## rhombohedral Pt₃SSe₅ (R3)
rVV10 results
N(E) within ~0.4 eV of EF: 0.259 states/eV per atom

## orthorhombic AgCNO (Cmcm), -1% biaxial strain in the (100) plane
r2SCAN+D3(BJ) results
softest optical mode frequency at q = 0 (negative if unstable): 14.74 1/cm

## tetragonal platinum monoxide (P4₂/mmc)
GGA-PBEsol results
polycrystalline shear modulus in the Voigt-Reuss-Hill approximation: 39.78 GPa
Young's modulus E in the Hill approximation: 112.4 GPa
stiffness matrix element C11: 261.7 GPa
stiffness matrix element C12: 153.2 GPa
stiffness matrix element C13: 202.1 GPa
stiffness matrix element C33: 355.6 GPa

## rhombohedral CuGaLaNi (R3m), +3% uniaxial strain along [1-100]
GGA-PBEsol results
N(E) within ~0.2 eV of EF: 0.705 states/eV per atom
Fermi velocity averaged over the Fermi surface: 3.904 10⁵ m/s
E_strained − E_unstrained: 5.539 meV per atom
σ (uniaxial, tension positive): 3.185 GPa

## monoclinic CaCl₄InTl (Cm)
DD-RSH-CAM results
calculated band gap Eg: 5.07 eV

## rhombohedral ordered MgS₀.₅Se₀.₂₅Te₀.₂₅ (R3m)
LDA+U results
average volume per atom: 25.2 Å³ per atom

## monoclinic BiCaIn₄Sb (Cm)
GGA-PBEsol results
N(E) within ~0.4 eV of EF: 0.483 states/eV per atom
polycrystalline shear modulus in the Voigt-Reuss-Hill approximation: 8.34 GPa
Young's modulus E in the Hill approximation: 23.47 GPa
highest phonon frequency at q = 0 for the cell used in the calculation: 164.4 1/cm
enthalpy of mixing ΔH_mix from the C2/m end members CaIn₄Bi₂ and CaIn₄Sb₂: 2.972 meV per atom
VRH Poisson's ratio: 0.406

## trigonal CdHgMg₄S₆ (P3m1)
r²SCAN results
average electron effective mass: 0.26 mₑ

## In5PAs3Sb (Imm2)
HSEsol results
calculated band gap Eg: 0.24 eV

## monoclinic Ba₂PbSe₄Sr (P2/m), +2.25% biaxial strain in the (001) plane
GGA-PBEsol results
remark: without LO-TO splitting
ω_max(Γ): 139 1/cm

## tetragonal AlZr₂ (I4/mcm)
r²SCAN results
ΔEf: -0.37 eV per atom

## cubic CMgTi₃ (Pm3̄m)
GGA-PBEsol results
bulk modulus: 141 GPa

## trigonal AsNaSn (P3m1)
GGA-PBEsol results
remark: doubtful
direction-averaged optical dielectric constant: 12.91
lattice thermal conductivity (κxx + κyy + κzz)/3 at 300 K: 2.044 W/(m K)
300 K lattice thermal conductivity (LTC) transverse to the c axis: 2.529 W/(m K)
κph ∥ c at 300 K: 1.074 W/(m K)
directionally averaged lattice thermal conductivity at 300 K without isotope scattering: 2.071 W/(m K)
zero-frequency electronic refractive index (directional average): 3.593

## rhombohedral gallium(III) antimonide (R3̄m), +2% uniaxial strain along [0001], other dimensions held
r²SCAN results
E_strained − E_unstrained: 3.943 meV per atom
σ (uniaxial, tension positive): 2.107 GPa

## hexagonal Br₂IK (P6₃/mmc)
GGA-PBEsol results
stiffness matrix element C44: -0.11 GPa

## YAl3Si2O10 (Pnn2)
GGA-PBEsol results
remark: without LO-TO splitting
ω_max(Γ): 1006 1/cm

## rhombohedral HTaTe₂ (R3m)
LDA results
polycrystalline shear modulus in the Voigt-Reuss-Hill approximation: 34.17 GPa
Young's modulus E in the Hill approximation: 82.55 GPa
stiffness matrix element C11: 173.6 GPa
stiffness matrix element C12: 40.37 GPa
stiffness matrix element C13: 13.27 GPa

## HfZrCo4 (F-43m)
GGA-PBEsol results
average volume per atom: 13.0 Å³ per atom

## tetragonal ordered Rb₀.₅K₀.₅LiTe (P4mm)
GAM results
softest optical mode frequency at q = 0 (negative if unstable): 57.11 1/cm

## cubic IrMnNbRu (F4̄3m), +1% biaxial strain in the (111) plane
r²SCAN results
average volume per atom: 15.2 Å³ per atom

## tetragonal Ag₄Cu₄Ge (I4/mmm)
LDA results
calculated band gap Eg: 0.00 eV

## cubic Cr₄HfNb (F4̄3m), -1.5% biaxial strain in the (110) plane
r²SCAN results
softest optical mode frequency at q = 0 (negative if unstable): 174.8 1/cm

## rhombohedral BeP₂Rb₄ (R3̄m)
GGA-PBEsol results
ΔEf: -0.34 eV per atom

## rhombohedral ordered Mg₀.₄Hg₀.₆Se₀.₆Te₀.₄ (R3m), -3% biaxial strain in the (0001) plane
r²SCAN results
softest optical mode frequency at q = 0 (negative if unstable): 13.93 1/cm

## orthorhombic AlAuHf (Amm2)
r²SCAN results
ρ_calc: 12.38 g/cm^3
mean Hf–neighbor distance (14 nearest neighbors): 3.035 Å

## orthorhombic PSeSn (Immm)
r²SCAN results
remark: doubtful: the gap is so narrow that the bands may be inverted
hole effective mass mh* harmonically averaged over directions: 0.629 mₑ

## trigonal As₂F₂O₆Se (P3̄)
LDA results
remark: doubtful: it includes the strain energy of another functional's geometry
ΔEf: -1.29 eV per atom

## orthorhombic FHO (P2₁2₁2₁)
r2SCAN+D4 results
average volume per atom: 8.8 Å³ per atom

## tetragonal LuP₂Ti₂Zr (I4mm), +0.75% biaxial strain in the (001) plane
HSE results
calculated band gap Eg: 0.00 eV

## trigonal GaIO₆Pb (P312)
evGW0@r2SCAN results
calculated direct band gap: 4.707 eV

## CdI2-type germanium(II) iodide, +1.5% biaxial strain in the (0001) plane
mBJ results
calculated direct band gap: 2.443 eV
observed: unstrained GeI2 (P-3m1): band gap = 2.59 eV (optical measurement)

## trigonal BrO₆PtRb (P312), on the lattice of RbPtO6I
r²SCAN results
softest optical mode frequency at q = 0 (negative if unstable): 62.23 1/cm
direction-averaged optical dielectric constant: 5.019
zero-frequency electronic refractive index (directional average): 2.240